Calculated properties

CdZnS₂ in P4̄m2, under biaxial strain of +0.5% in the (110) plane by PBE+D3 -> volume 22 Å³/atom
LuBiAl₂O₆ in R3, under biaxial strain of -2.4% in the (0001) plane by PBEsol -> harmonic mean of the directional hole effective masses 1.623 m0
Co3NiCu3Ag in P-6m2 by PBE (remark: doubtful: it includes the strain energy of another functional's geometry) -> ΔEf 0.2 eV per atom
Cr₂Nb₂C₃Si in P3m1, +1% biaxial strain in (0001), no Poisson relaxation by PET-OMat-S (machine-learned potential) -> elastic strain energy 3.187 meV/atom, mean biaxial stress (tension positive) 4.427 GPa
orthorhombic tridymite (SiO2) in C2221, +1.5% biaxial strain in the (001) plane, other dimensions held by HSE06@PBE -> calculated min. direct gap 7.360 eV; vs measured: unstrained SiO2 (P42/mnm): optical gap = 8.75 eV (single crystal, 290 K, optical absorption threshold)
SnSi2O6 in C222 by PBEsol -> volume 16 Å³/atom
As₂Te₃, isolated sheet, -1.5% uniaxial strain along the shortest lattice vector by HSE06 -> calculated min. direct gap 1.268 eV
HfZrAl in Ima2 by LDA -> cell length a 5.185 Å, b 6.713 Å, lattice constant c 6.719 Å, density ρ 8.427 g cm⁻³, average nearest-neighbor distance ⟨dNN⟩ 2.771 Å
MnCoPd₃Ni₃ in P4̄m2 by LDA -> net magnetic moment μ 1.0 μB/atom
W₂GeSiO₈ in Cmm2 by SevenNet-l3i5 (machine-learned potential) -> G_VRH 101.2 GPa, aggregate Young's modulus Y (VRH) 264.4 GPa, polycrystalline Poisson's ratio ν (Hill average) 0.306, isotropic aggregate VP 6.807 km/s, polycrystalline shear wave velocity 3.601 km/s, Debye temperature derived from elastic moduli 546.1 K
HfTiO4 in I-4m2, at 2.5 GPa by SevenNet-l3i5 (machine-learned potential) -> volume 13 Å³/atom
Ba2ZrTiO6 in Fm-3m, +3% uniaxial strain along [001] by LDA -> density ρ 6.305 g cm⁻³, average nearest-neighbor distance ⟨dNN⟩ 2.153 Å, shortest Zr–neighbor distance in the first coordination shell 2.072 Å, distance from Zr to its farthest first-shell neighbor 2.131 Å, ⟨ε⊥⟩ -0.642 %
In₂Al₅As₇ in I4̄m2, under biaxial strain of -1.5% in the (110) plane by PBEsol -> lattice strain perpendicular to the (110) planes 1.526 %
Janus SnSSe in P3m1 by PBE+D3(BJ) -> ΔEf -0.4 eV per atom
YBr3 in Pm-3m by PBEsol -> G_VRH 14.94 GPa, aggregate Young's modulus Y (VRH) 38.81 GPa, elastic stiffness coefficient c11 84.74 GPa, elastic stiffness coefficient c12 5.87 GPa, elastic stiffness coefficient c44 6.73 GPa
LiMoP2O8 in P21/c, -1.5% uniaxial strain along [100] by CHGNet 0.3.0 (machine-learned potential) -> volume 13 Å³/atom